Computed values

PBEsol+D3 gives the (110) surface of LiSb3O4Cl2 [Amm2] (7.5 Å film) (remark: doubtful: it includes the strain energy of another functional's geometry) a surface energy of 0.9 J m-2.
PBEsol gives Mo6Nb3W [P21/m] a DOS near EF (about ±0.4 eV) of 0.523 states/eV per atom, a VRH shear modulus G of 114.5 GPa, a polycrystalline Young's modulus (Hill) of 298.8 GPa, a Voigt-Reuss-Hill Poisson ratio ν_VRH of 0.305, an isotropic aggregate VP of 6.140 km s⁻¹ and a S-wave velocity of the polycrystalline material of 3.253 km s⁻¹.
HSE03+SOC predicts that the (11-20) surface of Cd2ZnS2Te [P3m1] (6.2 Å film) has a computed energy band gap of 2.1 eV.
HSE06 gives a neutral Ti-on-Co antisite in TiCoSn [P63/mmc] (36-atom cell, from the pure elements) (remark: doubtful: it includes the strain energy of another functional's geometry) an E_form of -0.1 eV.
HSE06 predicts that the (010) surface of Ag2Ba2Se5Th [C2/m] (slab thickness = 8.7 Å) has an electron affinity χ of 2.9 eV.
r2SCAN predicts that the (10-10) surface of CuIn [P6/mmm] (10.7 Å film) has a surface energy of 1.0 J m-2.
PBEsol gives IrMgRuScZn2 [P1] an atomic volume of 15 Å³ per atom.
r2SCAN gives the (100) surface of CePtSi [I41md] (6.1 Å film) a vacuum work function of 3.6 eV.
PBEsol gives the (101) surface of Ag4Al [I4/m] (10.2 Å film) a surface energy of 1.3 J m-2.
N12-SX predicts that Br3INa [P-1] (remark: doubtful) has a hole effective mass (harmonic mean over directions) of 0.865 mₑ.
Measurements on MgAl2S4 (Pnma) find a volume of 19.10 Å³/atom (diffraction). PET-OMat-S+D3(BJ) (machine-learned potential) gives magnesium thioaluminate [I-42m] an atomic volume of 21 Å³ per atom.
HSEsol gives Cu6Pd [R-3m] a DOS near EF (about ±0.4 eV) of 0.225 states/eV per atom.
SCAN+rVV10 predicts that a lithium dopant on a tin site in tetragonal rutile tin dioxide (1 in every 8 substituted) (remark: doubtful) has a total magnetic moment per cell of 3 μ_B and a maximum local spin moment of 0.413 μ_B.
PET-OMat-S (machine-learned potential) predicts that a selenium dopant on a sulfur site in Ag2AuS2 [I4/mmm] (1 in every 10 substituted) (remark: doubtful: it includes the strain energy of another functional's geometry) has a substitution energy E_sub of 0.0 eV.
PBEsol+DMFT gives a beryllium dopant on a chromium site in MoSi2-type AlCr2 (1 in every 18 substituted) a largest local d moment surviving at long times in the paramagnet of 0.292 μ_B and a largest instantaneous d-electron local moment of 1.979 μ_B.
PBEsol predicts that the (010) surface of Cd2OS [Cm] (slab thickness = 9.7 Å) has a computed lowest direct bandgap of 0.908 eV.